Calculated properties

compound	symmetry	case	observed	method	remark	result
Ga2TeSe	R3m, #160	-	-	PBE+D3(BJ)	without LO-TO splitting	highest zone-center phonon 288 cm-1
fcc Pt	-	-	volume 15.09 Å³/atom (diffraction)	GGA-PBE	-	volume 16 Å³/atom
Na2Rb3Br5	I4/mmm, #139	ε_biax = +4.5% in the (001) plane, all other strains zero	-	PET-MAD-S 1.6+D3(BJ) (machine-learned potential)	-	energy relative to the unstrained cell 16.38 meV/atom; mean in-plane stress, positive in tension 1.447 GPa
CsAu3O2	P-3m1	-2.25% biaxial strain in the (10-10) plane	-	vdW-DF-cx	doubtful: it relaxed to a cell whose proportions differ from the given one's by over 8%	calculated band gap 1.3 eV
ZrSi2	Fddd	+1.5% biaxial strain in the (001) plane	unstrained ZrSi2 (Cmcm): density 4.9 g/cm³ (theoretical density)	GGA-PBEsol	-	lattice constant a 5.139 Å; lattice constant b 8.717 Å; lattice constant c 8.900 Å; density 4.911 g/cm³; mean distance to the nearest neighbour 2.648 Å; shortest distance from Zr to its first shell of neighbours 2.699 Å
Ag	Im-3m, #229	-	Ag (Fm-3m): volume 17.05 Å³/atom (293 K, diffraction)	PET-MAD-S 1.6 (machine-learned potential)	-	volume 18 Å³/atom
Bi2OSCl2	P-4m2, #115	at the lattice parameters of Bi2OSBr2	-	PBE+D3(BJ)	-	mean distance to the nearest neighbour 2.803 Å; mean distance from the Cl site to its 13 nearest neighbours 3.510 Å
GeSiN2	P3m1, #156	-	-	optB88-vdW	-	hole mass (harmonic mean over directions) 0.536 m_e
Co6TaGe6	P6/mmm, #191	uniaxial strain ∥ [1-100]: +2%, transverse dimensions constant	-	GGA-PBE	-	density of states within about 0.4 eV of the Fermi level 0.796 states/eV per atom; energy relative to the unstrained cell 4.623 meV/atom; uniaxial stress, positive in tension 5.657 GPa
MoWS2Se2	Pm, #6	-3% equibiaxial strain in (001)	-	GFN1-xTB (tight binding)	doubtful: it relaxed to a cell whose proportions differ from the given one's by over 8%	volume 17 Å³/atom
InSc4N5	I4/mmm, #139	-	-	DFT-LDA	doubtful: the gap is so narrow that the bands may be crossed or inverted	calculated smallest direct gap 0.139 eV
Co2SrAs2	I4/mmm, #139	+6.75% shear, axes [001] and [110]	-	r²SCAN	-	magnetic moment 0.2 μB/atom
Ge4Se3S	Pm-3m, #221	-	-	GGA-PBE	without LO-TO splitting	highest zone-center phonon 116 cm-1
TiHf4CN4	R3m, #160	-3% equibiaxial strain in (10-10)	-	GGA-PBE	-	lattice constant c 37.75 Å; density 12.52 g/cm³; mean distance to the nearest neighbour 2.198 Å; shortest distance from Hf to its first shell of neighbours 2.182 Å; longest distance from Hf to its first shell of neighbours 2.321 Å; strain normal to the (10-10) plane 2.187 %
Ti2Zr3Pb5O15	R3m, #160	ε_biax = +2.4% in the (0001) plane, all other strains zero	-	GGA-PBE	-	energy relative to the unstrained cell 13.26 meV/atom; mean in-plane stress, positive in tension 6.219 GPa
Ga2MgGeN4	I-4, #82	ε_biax = +3% in the (110) plane, all other strains zero	-	GGA-PBEsol	without LO-TO splitting	highest zone-center phonon 646 cm-1